With DFT-PBE, we obtain for Al2PAs (space group #8) (using the Ga2PAs cell parameters) a wavenumber of the lowest-lying optical phonon at the Brillouin zone centre (negative if imaginary) of 80.97 cm⁻¹, a mean clamped-ion dielectric constant of 8.828 and a directionally averaged long-wavelength refractive index of 2.971.
Calculations on Co2CuAl2 (space group #166) (biaxial ε_∥ = -2.4%, (0001) plane) with DFT-PBEsol yield a net spin moment of 0.40 μB/atom.
With DFT-PBEsol, we obtain for SbAlAs2 (space group P3m1) a volume of 26.1 A^3/atom.
Calculations on a sheet of WS2 (+3% biaxial strain in its plane) with DFT-HSE06 yield a valence band maximum below the vacuum level of 5.97 eV.
Calculations on Ga2AsSb (space group #156) with DFT (LDA) yield an E_form of -0.18 eV/atom.
Calculations on Li3Pt (space group #225) with PET-MAD-S 1.6 (machine-learned potential) yield a wavenumber of the lowest-lying optical phonon at the Brillouin zone centre (negative if imaginary) of 202.4 cm⁻¹.
Calculations on Dy3Ni4P4 (space group #47) with DFT-PBE yield a length of lattice vector a of 3.839 Å, a unit-cell edge length b of 3.860 Å and a length of lattice vector c of 11.52 Å.
With DFT-PBE, we obtain for Pb3Zn3Sb2WO14 (space group #150) a volume of 16.0 A^3/atom.
Calculations on Mg3CdO4 (space group Pm-3m) (+2% biaxial strain in the (110) plane) with DFT-PBEsol yield a strain energy of 7.658 meV atom⁻¹ and a ⟨σ_∥⟩ (tension positive) of 5.897 GPa.
With SCAN, we obtain for TiSi2O6 (space group #5) (remark: doubtful: it includes the strain energy of another functional's geometry) an E_form of -3.13 eV/atom.
Calculations on Sc3Al2InN6 (space group #2) (43% unlike-species pairs, P-1 ordering) with LAK (remark: doubtful: it includes the strain energy of another functional's geometry) yield an E_form of -1.36 eV/atom.
Calculations on Ti3VO8 (space group #8) ((001) biaxial strain, ε_∥ = +2%, ε_⊥ = 0) with DFT-PBEsol yield a net spin moment of 0.08 μB/atom.
In experiments on unstrained AlN (wurtzite, P63mc), the band gap is 6.1 eV (0 K). Calculations on w-AlN (uniaxial strain ε = -1.5% along [11-20]) with DFT-PBE yield a calculated energy gap of 4.16 eV.
Experiment gives PbZrO3 (Pbam) a volume of 14.27 Å³/atom (100 K, diffraction). Calculations on cubic PbZrO3 with DFT-PBE yield a volume of 14.6 A^3/atom.
Calculations on Ti4PtNi3Si4 (space group #6) with DFT-PBEsol yield an E_form of -0.96 eV/atom.
Calculations on MgZnHf2O6 (space group #146) (biaxial ε_∥ = +0.5%, (11-20) plane) with DFT-r2SCAN yield a strain energy of 0.493 meV atom⁻¹ and a ⟨σ_∥⟩ (tension positive) of 1.571 GPa.
In the lab, unstrained TiO2 (rutile, P42/mnm) shows a = 4.587, c = 2.954 Å and a density of 4.25 g/cm³ (from X-ray cell). Calculations on rutile TiO2 (uniaxial strain ε = -2.4% along [001]) with DFT-PBE yield a length of lattice vector a of 4.685 Å, a length of lattice vector c of 2.896 Å, a crystal density of 4.173 g cm⁻³, a mean distance to the closest neighbouring atom of 1.943 Å, a minimum distance from Ti to its nearest neighbors of 1.943 Å and a maximum distance from Ti to its first-shell neighbors of 2.018 Å.
Calculations on Ta3Ti2C5 (space group C2/m) with PET-OMat-S (machine-learned potential) yield a volume of 10.9 A^3/atom.
Calculations on Tl3AsSe3 (space group #160) with PET-MAD-S 1.6 (machine-learned potential) yield an E_form of -0.39 eV/atom.
Calculations on Si3Ge2Sn (space group #156) (uniaxial strain ε = -1% along [1-100]) with DFT-PBE yield a length of lattice vector a of 4.031 Å, a length of lattice vector c of 10.03 Å, a crystal density of 4.070 g cm⁻³, a mean distance to the closest neighbouring atom of 2.447 Å, a minimum distance from Ge to its nearest neighbors of 2.402 Å and a maximum distance from Ge to its first-shell neighbors of 2.572 Å.
With HSE06@PBE, we obtain for MgSnO2 (space group #99) a calculated min. direct gap of 2.786 eV.
Experimentally, CaCd2P2 (P-3m1) has a = 4.277, c = 7.031 Å (CaAl2Si2 type, X-ray diffraction) and a density of 4.87 g/cm³ (CaAl2Si2 type, X-ray density, X-ray diffraction). Calculations on CaCd2P2 (space group #164) with DFT-PBEsol yield a length of lattice vector a of 4.252 Å, a length of lattice vector c of 6.930 Å, a crystal density of 5.002 g cm⁻³, a mean distance to the closest neighbouring atom of 2.672 Å, a minimum distance from Cd to its nearest neighbors of 2.600 Å and a maximum distance from Cd to its first-shell neighbors of 3.113 Å.
Calculations on MgHgS2 (space group R3m) (-2.4% uniaxial strain along [11-20]) with PBE+D3 yield a wavenumber of the lowest-lying optical phonon at the Brillouin zone centre (negative if imaginary) of 47.23 cm⁻¹.
With DFT-PBEsol, we obtain for SiGe (space group #156) (uniaxial strain ε = +2.4% along [11-20]) a mean transverse normal strain of -0.489 %.